Simulation summary

- α-WO3 [P4/nmm, tetragonal]: DFT (PBEsol) lattice constant a 5.338 Å, lattice constant c 3.914 Å, density 6.905 g/cm³, mean distance to the nearest neighbour 1.837 Å, shortest distance from W to another atom 1.772 Å [observed: a = 5.25, c = 3.915 Å (tetragonal, above 700 °C); WO3 (P21/c): density 7.16 g/cm³]
- rock-salt LuBi [Fm-3m], +0.8% uniaxial strain along [111]: DFT (PBEsol) lattice constant a 6.138 Å, density 11.03 g/cm³, mean distance to the nearest neighbour 3.069 Å, shortest distance from Bi to its first shell of neighbours 3.069 Å, longest distance from Bi to its first shell of neighbours 3.069 Å, mean transverse strain -0.260 % [observed: unstrained LuBi (NaCl type, Fm-3m): a = 6.156 Å]
- thortveitite-type Mn2V2O7: DFT (r2SCAN) lattice constant a 6.390 Å, lattice constant b 8.720 Å, lattice constant c 5.010 Å, density 3.937 g/cm³, mean distance to the nearest neighbour 1.795 Å, β of the conventional cell 101.9 ° [observed: a = 6.71, b = 8.726, c = 4.97 Å (on the paper's own axes), density 3.79 g/cm³ (thortveitite type, pycnometry)]
- Nb5N6 [P63/mcm], +3% biaxial strain in the (11-20) plane: DFT (LDA) lattice constant a 5.247 Å, lattice constant c 10.57 Å, density 7.417 g/cm³, mean distance to the nearest neighbour 2.138 Å, shortest distance from Nb to its first shell of neighbours 2.126 Å, longest distance from Nb to its first shell of neighbours 2.207 Å [observed: unstrained Nb5N6 (P63/mcm): a = 5.193, c = 10.38 Å (diffraction)]